Crystal & Space group & System & Functional & Remark & Result & measured \\
\hline
S1 Se1 W1 & P3̄m1, no. 164 & +2.4% [11̄00] uniaxial strain, lateral dimensions fixed & PET-MAD-S 1.6+D3(BJ) (machine-learned potential) & - & lowest ω_opt(Γ) (< 0 if imaginary) 15.58 cm^-1 & - \\
In1 N2 Sc1 & P3̄m1, no. 164 & - & r2SCAN & - & calculated Eg (direct) 1.565 eV & - \\
F1 H2 La1 & P6/mmm, no. 191 & [112̄0] axis strained uniaxially by -1% & WC & - & strain energy per atom 0.445 meV atom⁻¹; uniaxial stress σ (positive in tension) -1.046 GPa & - \\
cubic Rb₂SnI₆ & - & - & PBE+D3 & - & mean atomic volume 45.5 Å3/atom & volume = 43.36 Å³/atom (diffraction) \\
S1 Se2 & C2, no. 5 & biaxially strained by -3% in the (001) plane & PBE+D3(BJ) & - & calculated VBM–CBM gap 0.70 eV & - \\
F8 Hf1 Ti1 & P2, no. 3 & - & SevenNet-l3i5+D3(BJ) (machine-learned potential) & - & incompressibility 15 GPa & - \\
K2AuPCl6 & Fm-3m & - & PET-OMat-S (machine-learned potential) & - & formation enthalpy -1.13 eV atom⁻¹ & - \\
fluorite-type NiSi₂ & - & [111] axis strained uniaxially by +1% & PBE & - & electronic DOS in a window of about ±0.2 eV centered on the Fermi energy 0.306 states/eV per atom; Fermi-surface average of vF 6.796 10⁵ m/s; strain energy per atom 0.780 meV atom⁻¹; uniaxial stress σ (positive in tension) 1.917 GPa & - \\
SbAlPAs & R3m & - & PET-OMat-S (machine-learned potential) & - & C11 90.47 GPa; C12 31.73 GPa; C13 4.26 GPa; C33 22.91 GPa; C44 -4.25 GPa & - \\
S3 Se1 W2 & P3m1, no. 156 & - & PBE+D3(BJ) & - & mean atomic volume 18.0 Å3/atom & - \\
Pd1 Pt1 Te2 & P3̄m1, no. 164 & - & PBE & - & mean atomic volume 22.2 Å3/atom & - \\
C1 Ge2 & P3m1, no. 156 & at 2 GPa & PBEsol & - & mean atomic volume 14.6 Å3/atom & - \\
C1 O2 & Fm3̄m, no. 225 & - & PBEsol & - & electronic DOS in a window of about ±0.2 eV centered on the Fermi energy 0.632 states/eV per atom; Fermi-surface average of vF 4.126 10⁵ m/s; energy difference ΔE with respect to the P6222 phase 2851 meV atom⁻¹ & - \\
Ge1 Si9 W5 & Fmm2, no. 42 & - & MACE-MPA-0 (machine-learned potential) & - & formation enthalpy -0.32 eV atom⁻¹ & - \\
h-BN & P63/mmc & +1.6% uniaxial strain along [11-20] & SCAN & - & calculated Eg (direct) 3.974 eV & BN (hexagonal (layered), P63/mmc): smallest direct gap = 6.42 eV (film, 300 K, photocurrent excitation spectroscopy) \\
B1 In3 N6 Y2 & Cm, no. 8 & - & PET-MAD-S 1.6 (machine-learned potential) & - & formation enthalpy -0.57 eV atom⁻¹ & - \\
Si3 Sn1 & P4̄m2, no. 115 & biaxially strained by +1.5% in the (001) plane & PET-OMat-S (machine-learned potential) & - & mean atomic volume 24.2 Å3/atom & - \\
Cr3Si-type Mo₃Pt & - & biaxially strained by +2% in the (111) plane & EAM (force field) & - & mean atomic volume 16.3 Å3/atom & unstrained Mo3Pt (Pm-3n): volume = 15.50 Å³/atom (diffraction) \\
Mo1 S2 Se2 W1 & Cm, no. 8 & +3.6% [010]/[001] shear strain & PET-MAD-S 1.6+D3(BJ) (machine-learned potential) & - & strain energy per atom 6.347 meV atom⁻¹; τ 2.941 GPa & - \\
TiAlO3 & R3c & - & LDA & - & electronic DOS in a window of about ±0.2 eV centered on the Fermi energy 0.591 states/eV per atom; electron spin polarization in an energy window around EF 78.45 %; maximum local spin moment 0.883 Bohr magnetons & - \\
C5 Nb1 Ta2 W2 & C2/m, no. 12 & [001] axis strained uniaxially by -1.5% & r2SCAN & - & mean atomic volume 10.8 Å3/atom & - \\
ZrNBr & Cmmm & at 6 GPa & LDA & - & electronic DOS in a window of about ±0.2 eV centered on the Fermi energy 0.254 states/eV per atom & - \\
Ga1 Gd1 O3 & R3c, no. 161 & - & SevenNet-l3i5 (machine-learned potential) & - & incompressibility 130 GPa & - \\
MnGa2S4 & I-4 & - & PBEsol & - & magnetic moment 0.71 μB/atom & - \\
Mn3 O4 & Fd3̄m, no. 227 & - & LDA & - & calculated VBM–CBM gap 0.00 eV & - \\
Fe3 Mn1 & Pm3̄m, no. 221 & biaxially strained by +0.5% in the (001) plane & PBE & doubtful & electronic DOS in a window of about ±0.2 eV centered on the Fermi energy 1.674 states/eV per atom; Fermi-surface average of vF 2.656 10⁵ m/s; strain energy per atom 0.749 meV atom⁻¹; direction-averaged in-plane stress σip (positive for tension) 1.958 GPa & - \\
N5 Nb2 Ti2 V1 & I4mm, no. 107 & - & BLYP & - & mean atomic volume 10.4 Å3/atom & - \\
Al1 In2 N4 Sc1 & Cm, no. 8 & - & PBE & - & mean atomic volume 14.2 Å3/atom & - \\
demicheleite-(Br) (BiSBr) & - & [010] axis strained uniaxially by +3.6% & r2SCAN+rVV10 & - & hole conductivity effective mass (directional harmonic mean) 1.044 mₑ; strain energy per atom 5.352 meV atom⁻¹; uniaxial stress σ (positive in tension) 1.703 GPa & - \\
Ag1 In1 O8 W2 & P2, no. 3 & - & PBEsol & - & ρ_calc 8.043 g cm⁻³; mean distance to the closest neighbouring atom 1.914 angstrom; unit-cell edge length a 4.968 angstrom; cell length b 5.876 angstrom; lattice parameter c 5.082 angstrom; conventional unit cell angle β 91.13 degrees & - \\
Hg1 S2 Zn1 & P3m1, no. 156 & - & LDA & - & hole conductivity effective mass (directional harmonic mean) 0.145 mₑ; G_VRH 23.57 GPa; isotropic Young's modulus in the Voigt–Reuss–Hill (VRH) scheme 63.79 GPa; C11 97.78 GPa; C12 55.55 GPa & - \\
Ni2CuSn & R3m & +2% biaxial strain in the (0001) plane, other dimensions held & PBE & - & calculated VBM–CBM gap 0.00 eV & - \\